DFT results

At the vdW-DF level, TiRuC in P-62m shows a calculated energy band gap of 0.00 eV.
According to HSE06@PBE, a sheet of PbSnCl4 (+1% uniaxial strain along a shortest lattice vector) (remark: doubtful: the step to a band edge, which was taken from another method's bands, may not hold here) has a calculated energy band gap of 3.32 eV.
At the PBEsol level, Al7P4As2Sb in P1, triclinic (cell parameters taken from Ga7P4As2Sb) shows a calculated energy band gap of 0.56 eV.
At the r2SCAN level, LiMg2 in P63/mmc (+2% uniaxial strain along [0001], other dimensions held) shows a calculated energy band gap of 0.00 eV.
According to r2SCAN, ordered GeSe0.5Te0.5 in Pmn21, orthorhombic has a calculated energy band gap of 0.54 eV.
According to HSE06@PBE, ordered MoS1.5Se0.5 in Pmn21, orthorhombic (+1.5% biaxial strain parallel to (010)) has a calculated energy band gap of 1.05 eV. As measured, MoS1.5Se0.5 (alloy, P63/mmc) has an optical gap of 1.79 eV (1 layer, photoluminescence).
At the optB88-vdW level, Ga4PAsSb2 in Cm (-1.6% biaxial strain in the (001) plane) shows a calculated energy band gap of 0.00 eV.
At the WC level, InGaNAs in P3m1 (+3.6% uniaxial strain along [1-100]) shows a calculated energy band gap of 0.00 eV.
According to WC, La3Pt2 in R-3 has a calculated energy band gap of 0.00 eV.
According to GW (G0W0@PBE), BaSrOSe in P4/mmm, tetragonal (6 GPa) has a calculated energy band gap of 2.50 eV.
At the HSE06@PBE level, ordered Mg0.5Zn0.5O in Pmma, orthorhombic (+1% biaxial strain parallel to (100)) shows a calculated energy band gap of 3.18 eV. As measured, Mg0.5Zn0.5O (alloy, P63mc) has a band gap of 4.5 eV (film).
According to SCAN, AgTlGe2O6 in R-3 has a calculated energy band gap of 0.70 eV.
At the PBE level, 3R delafossite YCuO2 (+0.5% axial strain in the [0001] direction) shows a calculated energy band gap of 2.69 eV. When unstrained YCuO2 (phase not stated) is measured, the optical gap is 3.5 eV.
According to HSE06+D3(BJ)-ATM, monoclinic HfO2 in P21/c has a calculated energy band gap of 5.63 eV. When HfO2 (P21/c) is measured, the band gap is 6.0 eV (monoclinic, approximate).
According to PBEsol, PbAsO3 in Fm-3m has a calculated energy band gap of 0.53 eV.
At the PBE level, Ge3C5 in P-43m, cubic (cell parameters taken from Si3C5) shows a calculated energy band gap of 1.66 eV.